Calculated properties

## SrPbGe2O6 (space group Fm-3m, cubic), +1.5% uniaxial strain along [111]
DFT-r2SCAN results
volume: 11.3 Å^3/atom

## PbSnTe2 (space group P-1, triclinic), C2/m order
PET-OMAD-S (machine-learned potential) results
volume: 32.2 Å^3/atom

## Mn8V3CrIr4 (space group Pm-3m, cubic)
PET-OMat-S (machine-learned potential) results
volume: 13.4 Å^3/atom

## PbSeS (space group P4/mbm, tetragonal)
SevenNet-l3i5 (machine-learned potential) results
volume: 26.1 Å^3/atom

## Fe6AlGaSi4 (space group P6/mmm, hexagonal)
HISS results
remark: doubtful
volume: 14.1 Å^3/atom

## ordered PbS0.2Te0.8 (space group R-3m, rhombohedral)
DFT-PBEsol results
volume: 31.7 Å^3/atom

## RbIF6 (space group R-3m, rhombohedral)
DFT-r2SCAN results
volume: 17.4 Å^3/atom

## C4H10NO5Re (space group Pca2_1, orthorhombic), at 0.5 GPa
HSE06+D3 results
volume: 9.2 Å^3/atom
experiment: C4H10NO5Re (Pca21) at ambient pressure: volume 9.40 Å³/atom (100 K, diffraction)

## FePdTi2 (space group P4/mmm, tetragonal)
DFT-PBEsol results
volume: 14.0 Å^3/atom

## Hf2Ir5Mn (space group Amm2, orthorhombic)
PET-OMat-S (machine-learned potential) results
volume: 15.6 Å^3/atom

## ordered Zr0.5Ti0.5Pd (space group P4/mmm, tetragonal), -0.5% biaxial strain in the (001) plane
DFT-PBEsol results
volume: 16.5 Å^3/atom

## gold
DFT-r2SCAN results
volume: 17.6 Å^3/atom
experiment: volume 16.88 Å³/atom (293 K, diffraction)

## Li7Nb12N24 (space group P-1, triclinic)
SG4 results
volume: 11.8 Å^3/atom

## Pd4Cu3Sn2 (space group C2/m, monoclinic), -1% biaxial strain in the (100) plane
DFT-PBEsol results
volume: 14.6 Å^3/atom

## HfSnPtSe6 (space group R3, rhombohedral), at 1 GPa
PET-OMat-S+D3(BJ) (machine-learned potential) results
volume: 23.1 Å^3/atom

## CaMgMo2N6 (space group P1, triclinic), -2% biaxial strain in the (010) plane
PET-OMAD-S (machine-learned potential) results
volume: 13.5 Å^3/atom

## CrFe3 (space group P6_3/mmc, hexagonal)
DFT-r2SCAN results
remark: doubtful: it relaxed to a cell whose proportions differ from the given one's by over 8%
volume: 12.3 Å^3/atom

## BaZrPd2Sb2 (space group P-3m1, trigonal), -1.5% biaxial strain in the (0001) plane
MS-PBEl results
volume: 24.4 Å^3/atom

## ordered BiSe0.2S0.8 (space group Immm, orthorhombic)
OFR2 results
volume: 25.0 Å^3/atom

## β-gallium nitride, -0.8% uniaxial strain along [110]
MACE-MPA-0 (machine-learned potential) results
volume: 11.6 Å^3/atom
experiment: unstrained GaN (P63mc): volume 11.52 Å³/atom (diffraction)

## Li4NpO5 (space group I4/m, tetragonal)
DFT-r2SCAN results
volume: 9.8 Å^3/atom

## Pd3Cu3Au2 (space group Cmmm, orthorhombic), +1% biaxial strain in the (001) plane
WC results
volume: 14.2 Å^3/atom

## In2GaAlSb2As2 (space group Cm), +0.8% uniaxial strain along [001]
DFT-r2SCAN results
volume: 28.8 Å^3/atom

## Ni2SnSb (space group P-6m2, hexagonal)
DFT-r2SCAN results
volume: 17.0 Å^3/atom